Calculated properties

crystal; symmetry; functional; result; experiment
cubic CaF2; Fm-3m, No. 225; HSE; "theoretical least direct gap 9.62 eV; density 3.17 g/cm³; energy above competing phases -1390 meV/atom"; smallest direct gap 12.1 eV (far-UV reflectance), density 3.18 g/cm³ (CaF2 type)
Cd4SiSe6; Cc; HSE; "theoretical least direct gap 1.79 eV; theoretical band gap with spin-orbit coupling 1.73 eV"; band gap 1.74 eV (single crystal, direct, photocurrent quantum yield spectra), band gap 1.95 eV (monoclinic)
TaVO5; Pnma; HSE; "theoretical least direct gap 3.68 eV; density 4.53 g/cm³; energy above competing phases -61 meV/atom"; -
orthorhombic K3AsSe4; Pnma, No. 62; HSE; "theoretical least direct gap 2.24 eV; theoretical band gap with spin-orbit coupling 2.23 eV"; -
thortveitite-type Mg2As2O7; C2/m; HSE; "theoretical least direct gap 5.52 eV; theoretical band gap with spin-orbit coupling 5.52 eV"; -
orthorhombic Zn2PN3; Cmc21, No. 36; HSE; "theoretical least direct gap 4.97 eV; density 5.38 g/cm³; energy above competing phases -177 meV/atom"; -
spinel MgFe2O4; -; HSE; "theoretical least direct gap 3.21 eV; density 4.41 g/cm³; energy above competing phases 42 meV/atom"; density 4.51 g/cm³ (magnesioferrite, X-ray density, X-ray cell)
orthorhombic YFeH4; Cmcm, No. 63; HSE; theoretical least direct gap 0.62 eV; -
monoclinic ScGaO3; C2/m, No. 12; HSE; "theoretical least direct gap 5.33 eV; density 4.58 g/cm³; energy above competing phases -10 meV/atom"; -
triclinic Bi4O7; P-1, No. 2; HSE; "theoretical least direct gap 2.29 eV; theoretical band gap with spin-orbit coupling 2.13 eV"; band gap 1.89 eV (optical gap quoted from earlier work)
trigonal Mg2Ga2Se5; P-3m1, No. 164; HSE; "theoretical least direct gap 1.34 eV; theoretical band gap with spin-orbit coupling 1.20 eV"; -
triclinic La2Si3O9; P-1, No. 2; HSE; theoretical least direct gap 6.18 eV; -
tetragonal ordered Cd0.5Zn0.5Te; I-42d, No. 122; HSE; "theoretical least direct gap 1.78 eV; theoretical band gap with spin-orbit coupling 1.48 eV; density 5.62 g/cm³; energy above competing phases 5 meV/atom"; -
Ca3In2O6; Pmc21; HSE; "theoretical least direct gap 3.81 eV; theoretical band gap with spin-orbit coupling 3.81 eV"; -
monoclinic ordered CuAlSe1.5S0.5; C2, No. 5; HSEsol; "theoretical least direct gap 2.47 eV; theoretical band gap with spin-orbit coupling 2.44 eV; density 4.57 g/cm³; energy above competing phases 4 meV/atom"; -
orthorhombic Ce3Zr5O16; C222, No. 21; HSE; "theoretical least direct gap 3.55 eV; theoretical band gap with spin-orbit coupling 3.39 eV"; -
orthorhombic Lu2Se3; Fddd, No. 70; HSE; "theoretical least direct gap 2.09 eV; theoretical band gap with spin-orbit coupling 1.89 eV"; -
orthorhombic ZnGeN2; Pna21, No. 33; HSE; theoretical least direct gap 3.21 eV; band gap 3.4 eV (vapor-liquid-solid grown, photoluminescence)
orthorhombic AgCrZrS4; Imma, No. 74; r²SCANh; "theoretical least direct gap 1.44 eV; density 4.37 g/cm³; energy above competing phases 7 meV/atom"; -
alpha-rhombohedral B; -; HSE; theoretical least direct gap 2.50 eV; B (amorphous): smallest direct gap 2.08 eV (298 K, onset of direct absorption, tentative assignment, 0.37 um film, optical absorption)
Lu2V2O7; P-1; r²SCAN+U; theoretical least direct gap 0.79 eV; -
orthorhombic Cs2AgNbSe4; Fddd, No. 70; HSE; theoretical least direct gap 2.80 eV; -
tetragonal As2OS2; P4/nmm, No. 129; HSE; theoretical least direct gap 0.16 eV; -
orthorhombic CoPt3O6; Cmmm, No. 65; r²SCAN+U+rVV10; theoretical least direct gap 0.54 eV; -